Calculated properties

## calcite-type scandium borate (R3̄c)
r2SCAN meta-GGA results
volume: 10.0 Å³/atom
experimental value: volume 9.93 Å³/atom (diffraction)

## hexagonal TaMn₆Al₃As₃ (P6̄m2), -3.6% isotropic strain within the (0001) plane
DFT (PBEsol) results
density of states within about 0.4 eV of the Fermi level: 0.842 states/eV per atom
spin polarisation near the Fermi level: 23.19 %
largest spin moment on one atom: 1.676 μB
energy relative to the unstrained cell: 48.20 meV/atom
mean in-plane stress, positive in tension: -15.94 GPa

## rhombohedral Li₃Ni₃TeO₈ (R3̄m), -1.6% isotropic strain within the (0001) plane
SevenNet-0 (machine-learned potential) results
volume: 10.0 Å³/atom

## orthorhombic TiGeO₄ (Pmmm), ε_[100] = +2%, uniaxial
WC results
computed smallest direct gap: 1.119 eV

## orthorhombic BaCuCoAs₂ (F222)
DFT-LDA results
volume: 19.2 Å³/atom

## cubic SrCaHf₂O₆ (Fm3̄m)
r2SCAN meta-GGA results
remark: doubtful
hole mass (harmonic mean over directions): 1.305 m_e

## BaH2 (Pnma)
DFT (PBEsol) results
static dielectric constant: 10.6

## cubic zirconia
DFT (PBE) results
volume: 11.3 Å³/atom
experimental value: volume 11.34 Å³/atom (diffraction)

## trigonal HfTiMoN₃ (P3m1)
WC results
density of states within about 0.2 eV of the Fermi level: 0.514 states/eV per atom

## tetragonal ordered Cd₀.₅Hg₀.₅Se (P4̄m2), -4.5% isotropic strain within the (001) plane
DFT (PBE) results
lowest optical phonon at the zone centre (negative if imaginary): 21.80 cm⁻¹

## monoclinic WMo₂ (C2/m)
r2SCAN meta-GGA results
shortest distance from W to its first shell of neighbours: 2.731 Å
longest distance from W to its first shell of neighbours: 2.737 Å

## orthorhombic NaLiNi₂O₃ (P2₁2₁2₁)
r2SCAN meta-GGA results
largest spin moment on one atom: 1.570 μB